Computed values

compound; space group; system; method; remark; result; experiment
intermetallic Ta20Os7Au3; Amm2; -; DFT (r2SCAN); -; net spin moment 0.00 μB per atom; -
samarium lutetium oxide (Sm4Lu2O9); C2/m; -; r²SCANh; 4f levels left out; "calculated smallest direct band-gap energy E_g,dir 5.19 eV; calculated E_g^SOC 4.91 eV"; -
Ag6KLaNbO12Sc3; P312; -; DFT (r2SCAN); -; "D_calc 5.59 g/cm^3; E_coh 5.28 eV atom⁻¹"; -
yttrium vanadium iodide (YVI5); P-1; -; r²SCAN+U+rVV10; -; formation energy -1.24 eV atom⁻¹; -
B2GaO6Y; C2; -; hybrid DFT (HSE06); -; calculated smallest direct band-gap energy E_g,dir 6.39 eV; -
copper bismuth antimonide (CuBiSb2); P-3; -; r²SCAN+rVV10; -; cell volume per atom 27.2 Å³/atom; -
zirconium niobium tin silicide (Zr3Nb2Sn2Si); Cmcm; -; DFT (r2SCAN); -; cell volume per atom 20.2 Å³/atom; -
Al2AsP; P-4m2; -; derived from the RPA on formation and cohesion (on r²SCAN's orbitals); -; negative of the RPA specific enthalpy of formation 1.763 kJ/g; -
intermetallic V2NiCu; Cmme; -; DFT (r2SCAN); -; "D_calc 7.77 g/cm^3; E_hull (compound itself excluded from the hull) 42 meV per atom; E_coh 4.57 eV atom⁻¹; electronic density of states at the Fermi level N(E_F) 0.76 per eV per atom"; -
VSeF2; Pmmn; -; r²SCAN+U+rVV10; -; formation energy -2.21 eV atom⁻¹; -
barium cobalt tin nitride (BaCo2SnN2); Pmmm; -; DFT (r2SCAN); -; "D_calc 6.38 g/cm^3; E_hull (compound itself excluded from the hull) 285 meV per atom; E_coh 4.12 eV atom⁻¹; electronic density of states at the Fermi level N(E_F) 0.31 per eV per atom"; -
CdPo; Pnnm; -; DFT-PBEsol; -; cell volume per atom 35.8 Å³/atom; CdPo (F-43m): volume 37.01 Å³/atom (diffraction)
scandium titanium iron silicide (ScTiFe3Si); P63mc; (11-23) slab; DFT (r2SCAN); -; γ_surf 2.32 J m⁻²; -
Cd6O10Pr2; P21/c; -; DFT (r2SCAN); 4f moments left out; net spin moment 0.00 μB per atom; -
GaMn2Po; I4/mmm; -; r²SCAN with spin-orbit coupling in second variation; -; orbital magnetic moment of the most magnetic atom (r2SCAN) 0.054 Bohr magnetons; -
barium cobalt iron nitride (Ba4CoFeN4); Cm; -; DFT (r2SCAN); -; cell volume per atom 20.8 Å³/atom; -
zinc nickel oxide (ZnNi4O8); R-3m; -; hybrid DFT (HSE06); -; cell volume per atom 10.5 Å³/atom; -
hafnium technetium oxide (HfTcO4); P2/c; -; DFT (r2SCAN); -; "D_calc 8.08 g/cm^3; E_hull (compound itself excluded from the hull) 69 meV per atom; E_coh 6.66 eV atom⁻¹"; -
cesium silver sulfide (Cs5AgS2); P21/c; -; hybrid DFT (HSE06); -; "calculated smallest direct band-gap energy E_g,dir 2.26 eV; calculated E_g^SOC 2.22 eV"; -
Mg2InRuO6; R3; -; LDA+U; -; spin-spiral wave vector magnitude q from the generalized Bloch theorem 247 ° per nm; -
Li4HfF8; Pnma; -; DFT (r2SCAN); -; net spin moment 0.00 μB per atom; -
FeO (iron(II) oxide); P21/c; -; r²SCAN+U; -; "D_calc 4.73 g/cm^3; E_hull (compound itself excluded from the hull) 63 meV per atom"; FeO (cubic, Fm-3m): density 5700 kg/m³ (298 K)
HfLaO6Sb; C2/c; -; r²SCAN+rVV10; -; calculated electronic band gap 3.96 eV; -
intermetallic BaLa5Ir3; C2/m; -; DFT (r2SCAN); -; formation energy -0.63 eV atom⁻¹; -
intermetallic LuMn2Al4; I4/mmm; -; DFT (r2SCAN); -; "elastic shear modulus 68 GPa; Young's modulus (Y) 161 GPa"; -
manganese titanium telluride (MnTiTe2); Pbcn; -; r²SCAN+rVV10; -; cell volume per atom 23.7 Å³/atom; -
CoSbF6; R3; -; r²SCAN+U+rVV10; -; net spin moment 0.00 μB per atom; -
CoFe2O10V2Zn; Pmn21; -; DFT (r2SCAN); -; bulk modulus B 118 GPa; -
1T-titanium ditelluride; P-3m1; -; r²SCAN+rVV10; -; formation energy -0.83 eV atom⁻¹; formation enthalpy -50.9 kcal/mol
lanthanum tin oxide (La2SnO4); P21/c; -; r²SCAN+rVV10; -; cell volume per atom 17.6 Å³/atom; -
calcium silver selenide (CaAgSe2); P1; -; DFT (r2SCAN); -; cell volume per atom 24.5 Å³/atom; -
ordered BaSn0.5Ge0.5O3; R-3m; -; DFT (r2SCAN); -; cell volume per atom 13.6 Å³/atom; -